- Rb4PtAs2 (rubidium platinum arsenide) [R-3m, no. 166]: PET-OMat-S (machine-learned potential) elastic constant C44 4.48 GPa, Poisson's ratio (Hill average) 0.308, longitudinal speed of sound in a polycrystal 2.358 km/s, transverse speed of sound in a polycrystal 1.241 km/s, elastic Debye temperature 119.5 K
- CaMgCo2Si2 (calcium magnesium cobalt silicide) [P-3m1, no. 164]: PET-OMat-S (machine-learned potential) elastic constant C44 46.73 GPa, Poisson's ratio (Hill average) 0.220, longitudinal speed of sound in a polycrystal 6.293 km/s, transverse speed of sound in a polycrystal 3.771 km/s, elastic Debye temperature 490.4 K
- Co3AlS4 [I-42m]: MACE-MPA-0 (machine-learned potential) elastic constant C44 22.51 GPa, Poisson's ratio (Hill average) 0.368, longitudinal speed of sound in a polycrystal 4.744 km/s, transverse speed of sound in a polycrystal 2.165 km/s, elastic Debye temperature 285.1 K
- EuNi2Ga [P63/mmc]: SevenNet-l3i5 (machine-learned potential) elastic constant C44 19.46 GPa, Poisson's ratio (Hill average) 0.304, longitudinal speed of sound in a polycrystal 3.882 km/s, transverse speed of sound in a polycrystal 2.061 km/s, elastic Debye temperature 259.4 K
- intermetallic La4Tl3 [R-3, no. 148]: PET-MAD-S 1.6 (machine-learned potential) elastic constant C44 14.37 GPa, Poisson's ratio (Hill average) 0.357, longitudinal speed of sound in a polycrystal 2.722 km/s, transverse speed of sound in a polycrystal 1.285 km/s, elastic Debye temperature 136.5 K
- HgZn5SSe5 [R3, no. 146]: PET-MAD-S 1.6 (machine-learned potential) elastic constant C44 20.86 GPa, Poisson's ratio (Hill average) 0.315, longitudinal speed of sound in a polycrystal 4.057 km/s, transverse speed of sound in a polycrystal 2.111 km/s, elastic Debye temperature 246.4 K
- intermetallic CuPt4Ni3 [I4/mmm, no. 139]: MACE-MPA-0 (machine-learned potential) elastic constant C44 106.8 GPa, Poisson's ratio (Hill average) 0.333, longitudinal speed of sound in a polycrystal 4.459 km/s, transverse speed of sound in a polycrystal 2.233 km/s, elastic Debye temperature 313.4 K
- intermetallic Mg3AuIn2 [P4/mmm, no. 123]: MACE-MPA-0 (machine-learned potential) elastic constant C44 15.68 GPa, Poisson's ratio (Hill average) 0.352, longitudinal speed of sound in a polycrystal 3.125 km/s, transverse speed of sound in a polycrystal 1.495 km/s, elastic Debye temperature 179.6 K
- intermetallic MgNi2Ga [Fm-3m, no. 225]: r2SCAN meta-GGA elastic constant C44 97.50 GPa, Poisson's ratio (Hill average) 0.353
- Rh2Ga2Ge (rhodium gallium germanide) [P-3m1, no. 164]: MACE-MPA-0 (machine-learned potential) elastic constant C44 49.62 GPa, Poisson's ratio (Hill average) 0.349, longitudinal speed of sound in a polycrystal 4.875 km/s, transverse speed of sound in a polycrystal 2.348 km/s, elastic Debye temperature 311.4 K
- Ba3Mn2FeO9 (barium manganese iron oxide) [P3m1, no. 156]: MACE-MPA-0 (machine-learned potential) (remark: doubtful) elastic constant C44 63.34 GPa, Poisson's ratio (Hill average) 0.245, longitudinal speed of sound in a polycrystal 5.820 km/s, transverse speed of sound in a polycrystal 3.381 km/s, elastic Debye temperature 474.9 K
- rock-salt ZrN [Fm-3m]: DFT (PBEsol) elastic constant C44 121.0 GPa, Poisson's ratio (Hill average) 0.253, longitudinal speed of sound in a polycrystal 8.078 km/s, transverse speed of sound in a polycrystal 4.644 km/s, elastic Debye temperature 674.3 K [observed: C44 = 138 GPa (rock salt), Poisson's ratio = 0.25, Debye temperature = 515 K (calorimetric, heat capacity)]
- Al5P2As3 [I-4m2, no. 119]: PET-MAD-S 1.6 (machine-learned potential) elastic constant C44 55.38 GPa, Poisson's ratio (Hill average) 0.253, Vickers hardness (empirical estimate) 6.434 GPa, longitudinal speed of sound in a polycrystal 6.357 km/s, transverse speed of sound in a polycrystal 3.654 km/s, elastic Debye temperature 431.6 K
- Pd3Ga [Pm-3m]: DFT (PBEsol) elastic constant C44 80.96 GPa, Poisson's ratio (Hill average) 0.373, longitudinal speed of sound in a polycrystal 4.811 km/s, transverse speed of sound in a polycrystal 2.168 km/s, elastic Debye temperature 299.5 K
- SmB5C [P4mm]: SevenNet-l3i5 (machine-learned potential) elastic constant C44 31.18 GPa, Poisson's ratio (Hill average) 0.338, longitudinal speed of sound in a polycrystal 6.808 km/s, transverse speed of sound in a polycrystal 3.368 km/s, elastic Debye temperature 527.0 K
- copper aluminum oxide [R3m, no. 160]: MACE-MPA-0 (machine-learned potential) elastic constant C44 22.62 GPa, Poisson's ratio (Hill average) 0.367, longitudinal speed of sound in a polycrystal 5.914 km/s, transverse speed of sound in a polycrystal 2.715 km/s, elastic Debye temperature 402.7 K
- intermetallic CoAg6Al [P4/mmm, no. 123]: PET-OMat-S (machine-learned potential) (remark: not the ground state) elastic constant C44 45.87 GPa, highest zone-centre vibration of the computed cell 192.8 cm⁻¹, Poisson's ratio (Hill average) 0.370, longitudinal speed of sound in a polycrystal 3.817 km/s, transverse speed of sound in a polycrystal 1.735 km/s, elastic Debye temperature 227.7 K
- intermetallic ScCu2Zn [Fm-3m, no. 225]: r2SCAN meta-GGA elastic constant C44 47.44 GPa, Poisson's ratio (Hill average) 0.361, longitudinal speed of sound in a polycrystal 4.794 km/s, transverse speed of sound in a polycrystal 2.238 km/s, elastic Debye temperature 307.8 K
- copper metasilicate [R3c, no. 161]: DFT (PBEsol) elastic constant C44 60.25 GPa, largest spin moment on one atom 0.601 μB, Poisson's ratio (Hill average) 0.341, longitudinal speed of sound in a polycrystal 7.994 km/s, transverse speed of sound in a polycrystal 3.927 km/s, elastic Debye temperature 645.1 K
- intermetallic Mo4Ru5Al [P4/mmm, no. 123]: PET-OMat-S (machine-learned potential) elastic constant C44 139.3 GPa, Poisson's ratio (Hill average) 0.320, longitudinal speed of sound in a polycrystal 6.108 km/s, transverse speed of sound in a polycrystal 3.140 km/s, elastic Debye temperature 428.7 K
- CoNi7Si2 (cobalt nickel silicide) [I4/mmm, no. 139]: MACE-MPA-0 (machine-learned potential) (remark: not the ground state) elastic constant C44 84.35 GPa, Poisson's ratio (Hill average) 0.342, longitudinal speed of sound in a polycrystal 5.936 km/s, transverse speed of sound in a polycrystal 2.906 km/s, elastic Debye temperature 425.5 K
- intermetallic PrPtPdGa [P6_3mc, no. 186]: PET-OMat-S (machine-learned potential) elastic constant C44 30.18 GPa, Poisson's ratio (Hill average) 0.346, longitudinal speed of sound in a polycrystal 3.666 km/s, transverse speed of sound in a polycrystal 1.777 km/s, elastic Debye temperature 217.1 K
- In6AlSb7 (indium aluminum antimonide) [R3m, no. 160]: PET-OMAD-S (machine-learned potential) elastic constant C44 18.72 GPa, Poisson's ratio (Hill average) 0.290, Vickers hardness (empirical estimate) 3.216 GPa, longitudinal speed of sound in a polycrystal 3.618 km/s, transverse speed of sound in a polycrystal 1.967 km/s, elastic Debye temperature 202.1 K
- intermetallic PtCo3Ga4 [R3, no. 146]: SevenNet-l3i5 (machine-learned potential) elastic constant C44 52.95 GPa, Poisson's ratio (Hill average) 0.350, longitudinal speed of sound in a polycrystal 4.655 km/s, transverse speed of sound in a polycrystal 2.237 km/s, elastic Debye temperature 316.6 K
- Mn4C2PSe [P-6m2, no. 187]: MACE-MPA-0 (machine-learned potential) elastic constant C44 45.37 GPa, Poisson's ratio (Hill average) 0.282, longitudinal speed of sound in a polycrystal 4.734 km/s, transverse speed of sound in a polycrystal 2.607 km/s, elastic Debye temperature 388.6 K
- MnPdS2 (manganese palladium sulfide) [R-3m, no. 166]: PET-OMat-S (machine-learned potential) elastic constant C44 24.06 GPa, Poisson's ratio (Hill average) 0.314, longitudinal speed of sound in a polycrystal 5.062 km/s, transverse speed of sound in a polycrystal 2.638 km/s, elastic Debye temperature 345.1 K
- bcc lithium: DFT-LDA elastic constant C44 11.38 GPa, Poisson's ratio (Hill average) 0.370 [observed: C44 = 8.8 GPa (300 K), Poisson's ratio = 0.36 (bcc, polycrystal, derived from measured elastic moduli)]
- K2HgTiSe4 (potassium mercury titanium selenide) [I-42m, no. 121]: MACE-MPA-0+D3(BJ) (machine-learned potential) elastic constant C44 8.34 GPa, Poisson's ratio (Hill average) 0.310, longitudinal speed of sound in a polycrystal 2.816 km/s, transverse speed of sound in a polycrystal 1.476 km/s, elastic Debye temperature 164.2 K
- In5CN4 [I4/m, no. 87]: PET-OMAD-S (machine-learned potential) elastic constant C44 101.6 GPa, Poisson's ratio (Hill average) 0.271, longitudinal speed of sound in a polycrystal 5.808 km/s, transverse speed of sound in a polycrystal 3.256 km/s, elastic Debye temperature 461.1 K
- In5Ga2N7 [R3m]: SG4 elastic constant C44 47.83 GPa, Poisson's ratio (Hill average) 0.326, Vickers hardness (empirical estimate) 8.580 GPa, longitudinal speed of sound in a polycrystal 5.716 km/s, transverse speed of sound in a polycrystal 2.904 km/s, elastic Debye temperature 399.3 K
- BaYAs [I4/mmm]: PET-MAD-S 1.6 (machine-learned potential) elastic constant C44 20.29 GPa, Poisson's ratio (Hill average) 0.269, longitudinal speed of sound in a polycrystal 3.701 km/s, transverse speed of sound in a polycrystal 2.080 km/s, elastic Debye temperature 218.6 K
- Mn4MgS3Se2 [R3m, no. 160], in the MgCd4S3Se2 lattice: MACE-MPA-0 (machine-learned potential) elastic constant C44 15.29 GPa, Poisson's ratio (Hill average) 0.289, longitudinal speed of sound in a polycrystal 4.391 km/s, transverse speed of sound in a polycrystal 2.394 km/s, elastic Debye temperature 264.5 K